r2SCAN+D3(BJ) predicts that monoclinic Ge1 Pb1 S6 Se2 Zr2 (space group #8) (under biaxial strain of -0.5% in the (100) plane) has a cell volume per atom of 23.6 Å^3/atom.
DFT-PBEsol predicts that orthorhombic As4 B1 In4 P1 (space group #44) has a cell volume per atom of 24.2 Å^3/atom.
DFT (r2SCAN) predicts that tetragonal C1 Li1 Ni1 Rh2 (space group #123) has a cell volume per atom of 11.9 Å^3/atom.
DFT (LDA) predicts that tetragonal Al1 Hf4 N4 (space group #87) has a cell volume per atom of 11.8 Å^3/atom.
SevenNet-0 (machine-learned potential) gives tetragonal ordered Ba0.5Ca0.5Y2 (space group #123) a cell volume per atom of 37.9 Å^3/atom.
r2SCAN+SOC predicts that tetragonal Bi2 Cs1 Hg2 Rb1 (space group #99) has a cell volume per atom of 39.8 Å^3/atom.
DFT (r2SCAN) gives CsSnCl3 (space group Pnma) a cell volume per atom of 32.5 Å^3/atom. As measured, CsSnCl3 (Pm-3m) has a volume of 33.35 Å³/atom (diffraction).
DFT-PBEsol predicts that tetragonal Ga1 La2 Ni1 (space group #123) has a cell volume per atom of 23.3 Å^3/atom.